Compound & Space group & Functional & Atomic volume [Å³ per atom] & measured \\
\hline
TcNi & I41/amd & DFT-r2SCAN & 12 & - \\
tetragonal Co$_{8}$Mn & I4/mmm, #139 & DFT-r2SCAN & 11 & - \\
tetragonal Au$_{2}$HgSiS$_{4}$ & I$\bar{4}$2m, #121 & DFT-r2SCAN & 22 & - \\
tetragonal CuMnZr$_{4}$ & P4/mcc, #124 & DFT-r2SCAN & 19 & - \\
A-site-ordered perovskite V$_{4}$Cu$_{3}$AgO$_{12}$ & - & DFT-r2SCAN & 10 & volume 9.64 Å³/atom (300 K, diffraction) \\
trigonal Bi$_{2}$CaO$_{6}$ & P$\bar{3}$1m, #162 & DFT-r2SCAN & 15 & - \\
tetragonal Ni$_{3}$Ca$_{2}$P$_{4}$ & P$\bar{4}$m2, #115 & DFT-r2SCAN & 15 & - \\
orthorhombic Mn$_{5}$Ge & Cmmm, #65 & DFT-r2SCAN & 14 & - \\
gamma-BeLi$_{2}$SiO$_{4}$ & - & DFT-r2SCAN & 9 & BeLi2SiO4 (Pc): volume 8.88 Å³/atom (diffraction) \\
cubic AlY$_{3}$N & Pm$\bar{3}$m, #221 & DFT-r2SCAN & 22 & - \\
orthorhombic AlAu$_{2}$Pr & Pnma, #62 & DFT-r2SCAN & 22 & - \\
HfNb3 & Fm-3m & DFT-r2SCAN & 19 & - \\